Calculated properties

Formula, Space group, measured, Method, Formation energy [eV/atom]
Bi₂Fe, #140, -, r²SCAN, 0.4
GeSb₂Te₄ (GST124), #160, "GeSb2Te4 (layered tetradymite-like, R-3m): formation enthalpy = -79.14 kJ/mol, or -0.1172 eV/atom (298 K, silver-saturated, extrapolated from 455-505 K, EMF of galvanic cells)", r2SCAN+D4, -0.1
InKO₂, #166, -, r²SCAN, -1.8
YZr4N4, C2/m, -, r²SCAN, -1.7
Zr₂Sr₃O₇, #139, -, r2SCAN+rVV10, -3.5
Pt₄Si, #129, -, r²SCAN, -0.5
Ti3O4, I4/mmm, -, r²SCAN, -3.0
CuV₂O₆ (copper metavanadate), #2, -, r²SCAN, -2.1
V₂TiO₄, #227, -, r2SCAN+U, -2.7
La4MgMo2O12, P-1, -, r2SCAN+U, -3.1
Li4MnFe3(BO3)4, P1, -, r²SCAN, -2.2
V₂TiC₃, #71, -, r²SCAN, -0.7
RuLaSi, #129, -, r²SCAN, -0.8
ScSbTe, #129, -, vdW-DF-cx, -0.9
TiO(SO4), Pnma, TiO(SO4) (phase not stated): formation enthalpy = -1637 kJ/mol (298 K), r²SCAN, -2.2
AuCu3-type Sn₃Y, -, formation enthalpy = -209.2 kJ/mol (calorimetry), r²SCAN, -0.4
In₂NbTi₃C₂, #156, -, r²SCAN, -0.7
LiAlSnS4, I-4, -, r2SCAN+rVV10, -1.0
MgNaSb, #129, -, r²SCAN, -0.7
HfN (hafnium nitride), #194, "HfN (B1, Fm-3m): formation enthalpy = -88.2 kcal/mol (298 K)", r²SCAN, -1.8
In₂Co₃Ge₂, #71, -, r²SCAN, 0.1
NbTi₃C, #12, -, r²SCAN, -0.4
K4ZrTe4, P42/nmc, -, r2SCAN+rVV10, -1.2
CsCl-type CuY, -, formation enthalpy = -39 kJ/mol, r²SCAN, -0.2